DFT results

r2SCAN+rVV10 run on RbCsO [F-43m] finished: magnetic moment = 0.0 Bohr magnetons per atom
HSE06 run on CuLa2SbS5 [Ima2] finished: calculated energy band gap = 2.0 eV; vs experimental value: band gap = 2.06 eV
PBE run on Ba3V2S8 [R-3m], no spin finished: calculated direct gap Eg^dir = 1.31 eV
PBE run on Be3Cs2S4 [Ibam] finished: E_form = -1.1 eV/atom
PBE run on Al2C3N6 [C2/m] finished: E_form = -0.4 eV/atom
r²SCAN run on perovskite NaSbO3 [Pnma] finished: cell volume per atom = 11 Å³/atom; vs experimental value: volume = 11.21 Å³/atom (diffraction)
optB86b-vdW run on KSbSe2 [C2/c] finished: cell volume per atom = 32 Å³/atom; vs experimental value: KSbSe2 (P-1): volume = 30.48 Å³/atom (diffraction)
optB86b-vdW run on orthorhombic tin monosulfide [Pnma] finished: ρ = 5.13 g/cm^3, decomposition energy (negative if stable) = -120 meV per atom; vs experimental value: density = 5.22 g/cm³ (herzenbergite)
HSE06 run on LuSBr [Pmmn] finished: calculated direct gap Eg^dir = 3.84 eV
r2SCAN+rVV10 run on Zr3AgTe6 [R-3] finished: magnetic moment = 0.0 Bohr magnetons per atom
r2SCAN+U run on MnFrF3 [P6_3/mmc] finished: calculated direct gap Eg^dir = 3.91 eV
r2SCAN+rVV10 run on SnHgTl2Se4 [C222] finished: cell volume per atom = 29 Å³/atom
PBE run on rock-salt gadolinium monoxide finished: site magnetic moment (max.) = 6.76 μB, volume magnetization μ0M = 0.00 T, abs(P(EF)) = 0.0 %, magnetic energy difference ΔE = E_other − EFM (lowest-energy other order) = -34 meV per magnetic atom
r²SCAN run on AuAgRb2Te2 [P2/m] finished: cell volume per atom = 37 Å³/atom
r²SCAN run on alpha-lithium nitride finished: cell volume per atom = 11 Å³/atom; vs experimental value: volume = 11.36 Å³/atom (diffraction)
r2SCAN+rVV10 run on K2Zr(BO3)2 [R-3m] finished: ρ = 3.44 g/cm^3, decomposition energy (negative if stable) = -35 meV per atom, atomization energy per atom = 6.30 eV/atom